| crystal | space group | system | theory | result | measured |
|---|---|---|---|---|---|
| Lu4Na7Rb5F24 | P2 | compare: mixture | PBEsol against the same mixture | energy in PBEsol above the mixture of its competing phases 23 meV per atom | - |
| Sr7Cl2F12 | P-6 | - | DFT (r2SCAN) | energy of formation -4.1 eV/atom | - |
| K2CN2 (dipotassium cyanamide) | P21 | - | DFT (r2SCAN) | net moment 0.0 μB/atom | - |
| RbSbTe2 | Fd-3m | - | r2SCAN, of the electrons alone | birefringence 0.000; refractive index 3.437 | - |
| tetragonal tin monophosphide | - | - | DFT (r2SCAN) | energy of formation 0.0 eV/atom | - |
| AgAlSe2 (silver aluminium diselenide) | P-4m2 | - | r2SCAN+rVV10 | volume 24 Å³/atom | AgAlSe2 (I-42d): volume 23.83 Å³/atom (diffraction) |
| Ta7B4C4 | Immm | - | r2SCAN+rVV10 | energy of formation -0.8 eV/atom | - |
| ThCr2Si2-type BaRh2As2 | I4/mmm | - | DFT-PBEsol | logarithmic mean energy of the phonons that couple 12.8 meV; London penetration depth without defects 58 nm; coherence length without defects 641 nm; spread of the superconducting gap over the Fermi surface 113 %; product of λ and the phonons' mean square energy 122 meV² | - |